Computed values

Crystal, Symmetry, System, Method, Volume [Å³/atom], measured
Cd1 Pb4 Se5, I4/m, -, BEEF-vdW, 29.7, -
RuMo3C2N2, P-3m1, -, DFT (r2SCAN), 10.0, -
C1 Sc1 Y1, P2/m, -, DFT-PBEsol, 19.8, -
C1 S14, R-3m, -, r2SCAN+D4, 25.7, volume 25.30 Å³/atom (diffraction)
Al1 Ta2 W1, P42/mmc, -, PET-OMAD-S (machine-learned potential), 16.4, -
Cl4 Cs3 Fr1, Cmmm, -, HSEsol, 41.8, -
Al1 Ga2 In2 Sb5, R3m, -, HISS, 30.8, -
Ru1 Ta2 Ti1, Immm, -, AM05, 15.9, -
Hf1 S6 Sn2, P-31m, -, r2SCAN+D3(BJ), 23.1, -
Ga4 Hf1 Sb4 Sc3, I4mm, -, PET-MAD-S 1.6 (machine-learned potential), 22.2, -
Ga1 Nb5, P2/m, uniaxial [100] strain of -1.5%, MACE-MPA-0 (machine-learned potential), 17.6, -
TaPt5, P2/m, -, DFT (r2SCAN), 15.5, -
S1 Sb3 Sc1 Te5, R3m, -, rVV10, 31.4, -
Br4 Ca2 Cd1 I2, C2/m, -, r2SCAN+D3(BJ), 34.1, -
Cd1 O2 Zn1, I-42d, -, DFT-PBEsol, 13.7, -
Zr2Pd2LiAg, Amm2, -, DFT-PBEsol, 17.2, -